DFT results

crystal	symmetry	system	theory	remark	result	observed
NbP	P-6m2, hexagonal	substitutional Cr on the Nb site, doped with 25% chromium and biaxially strained by +1.5% in the (0001) plane	PBE	-	electronic DOS in a window of about ±0.4 eV centered on the Fermi energy 0.442 states/eV per atom	-
In<sub>2</sub>SeTe	Cm, monoclinic	2D sheet, 1L	PBE+D3(BJ)	-	nearest-neighbor distance averaged over all atoms 2.726 Å; separation of the outermost nuclei along the surface normal 5.742 Å; a-axis length 4.183 Å; cell parameter along the b axis 21.60 Å	-
In3Al2P5	R3m	(11-20) surface, 8.2 Å film	PBE	-	nearest-neighbor distance averaged over all atoms 2.435 Å; film thickness t from the outermost nuclear positions 6.908 Å; separation of the closest pair of atoms 2.342 Å	-
SZn	P3m1, trigonal	substitutional Cl on the S site (site 8 of 8), 12.5% Cl-doped	rSCAN	doubtful	net spin magnetic moment per cell 0.225 μ_B; highest spin magnetic moment among all atomic sites 0.045 μ_B	-
HfSSe	P3m1	sheet, 4 layers	HSE06	-	computed direct gap E<sub>g</sub>,dir 2.290 eV	-
Au<sub>2</sub>CuSn<sub>3</sub>	R-3c, rhombohedral	(11-20) slab, 11.1 Å thick film	r²SCAN+SOC	-	E<sub>vac</sub> − E<sub>F</sub> 4.48 eV	-
C<sub>2</sub>HfNb	P-6m2, hexagonal	(11-20) slab, 9.6 Å thick film	SevenNet-l3i5 (machine-learned potential)	-	surface energy per unit area 2.44 J m⁻²	-
S<sub>3</sub>SeVW	P3m1, trigonal	neutral missing vanadium atom, supercell size: 24 atoms	LDA	-	electronic DOS in a window of about ±0.4 eV centered on the Fermi energy 0.373 states/eV per atom	-
MoTi	P2<sub>1</sub>/m, monoclinic	-	PET-MAD-S 1.6 (machine-learned potential)	-	ΔE<sub>f</sub> -0.13 eV atom⁻¹	-
B<sub>4</sub>CdSn	Pmmm, orthorhombic	neutral N interstitial, supercell size: 24 atoms	PBEsol	-	electronic DOS in a window of about ±0.4 eV centered on the Fermi energy 0.217 states/eV per atom	-
GeSiSn<sub>2</sub>	C2/m, monoclinic	(001) slab, d<sub>slab</sub> = 15.0 Å, hydrogen termination	PBE	-	computed direct gap E<sub>g</sub>,dir 0.242 eV	-
AsCd<sub>2</sub>Cl	P3m1, trigonal	(11-20) slab, 9.0 Å thick film	PBE	-	computed direct gap E<sub>g</sub>,dir 0.788 eV	-
Ga<sub>4</sub>In<sub>8</sub>NPSb<sub>10</sub>	P3m1, trigonal	-	PBEsol	-	ρ 5.652 g/cm^3; nearest-neighbor distance averaged over all atoms 2.616 Å; a-axis length 4.385 Å; c-axis lattice parameter 43.40 Å; avg. distance from P to its 4 NNs 2.574 Å; avg. distance from N to its 4 NNs 2.404 Å	-
C<sub>3</sub>NTi<sub>4</sub>	R-3m, rhombohedral	(11-20) slab, 6.0 Å thick film	BLYP	doubtful: it includes the strain energy of another functional's geometry	surface energy per unit area 3.00 J m⁻²	-
cotunnite (Cl<sub>2</sub>Pb)	-	(100) slab, 15.1 Å thick film	optB86b-vdW	-	E<sub>vac</sub> − E<sub>CBM</sub> 3.07 eV	-
ScIn3Te4	I-42m	-	LDA	-	average volume per atom 29.1 Å³ per atom	-
AlCTaZr	P-3m1, trigonal	neutral interstitial Al, supercell size: 32 atoms	PBE	-	maximum host-atom displacement 0.902 Å	-
beta-Ti	-	-	PBE	-	electronic DOS in a window of about ±0.4 eV centered on the Fermi energy 2.286 states/eV per atom	-
Al<sub>2</sub>CoNi	P4/mmm, tetragonal	-	PBE	-	computed energy gap 0.00 eV	-
AlIn<sub>2</sub>P<sub>3</sub>	Cc, monoclinic	(010) slab, 10.5 Å thick film	r²SCAN+D3(BJ)	-	ionization potential 5.55 eV	-
2H-S<sub>2</sub>Sn	P-3m1, trigonal	2D sheet, layer count 3	PBE+D3	-	computed direct gap E<sub>g</sub>,dir 1.673 eV	bulk S2Sn (CdI2 type (C6), P-3m1): smallest direct gap 2.88 eV (direct transition, optical absorption)
O<sub>8</sub>Si<sub>3</sub>Sn	Pmmm, orthorhombic	substitutional Al on the Si site (site 1 of 3), 1-in-9 replacement	MACE-MPA-0 (machine-learned potential)	-	substitutional energy 0.12 eV	-
B2 AuZn	Pm-3m, cubic	substitutional In on the Zn site, 1-in-16 replacement	PBE	-	a-axis length 3.205 Å; average distance from the dopant site to its 8 nearest neighbors 2.868 Å; relative change in volume per atom 1.775 %	-
half-Heusler PtSbSc	F-43m, cubic	-	r²SCAN+D3(BJ)-ATM	-	computed widest gap in the density of states around E<sub>F</sub> 0.765 eV; computed energy of the lowest unoccupied state relative to the highest occupied state 0.765 eV	-
rhombohedral GaLaO<sub>3</sub>	-	(11-20) slab, 8.4 Å thick film	PBE	-	nearest-neighbor distance averaged over all atoms 2.039 Å; film thickness t from the outermost nuclear positions 7.559 Å; separation of the closest pair of atoms 1.903 Å	-
Al<sub>2</sub>AsP	Pmn2<sub>1</sub>, orthorhombic	neutral missing Al atom (next to 3 As and 1 P), supercell size: 32 atoms	PBEsol	-	avg. 1NN radial relaxation around the defect (+ outward, − inward) -0.178 Å; maximum host-atom displacement 0.215 Å	-
anatase HfO2	I41/amd	(001) surface, 10.6 Å film	r2SCAN	-	ionization potential 6.15 eV	-
SnSi2O6	C2	In substituting for Sn, 1 in 4	PBEsol	-	a-axis length 9.284 Å; cell parameter along the b axis 4.874 Å; c-axis lattice parameter 5.703 Å; average distance from the dopant site to its 4 nearest neighbors 2.025 Å; relative change in volume per atom 1.267 %	-
rhombohedral NaNbO<sub>3</sub>	R3c, rhombohedral	-	HSE06@PBE	-	computed energy gap 4.72 eV	NaNbO3 (Pbcm): band gap 3.26 eV
Sn2Pt2S2SbSe5	P3m1	middle pair	PBE+D3(BJ)	-	electronic DOS in a window of about ±0.4 eV centered on the Fermi energy 0.326 states/eV per atom; energy of the pair relative to the two isolated defects 0.901 eV	-
S<sub>2</sub>Si	-	slab cut parallel to the (110) plane, around 10 angstroms thick, outermost sulfur swapped out for oxygen	HSE06@PBE	-	E<sub>vac</sub> − E<sub>CBM</sub> 4.00 eV	-
B1 SrTe	-	(110) slab, 9.5 Å thick film	HSE06+D3(BJ)	-	computed direct gap E<sub>g</sub>,dir 2.514 eV	bulk SrTe (Fm-3m): smallest direct gap 3.6 eV (optical spectroscopy)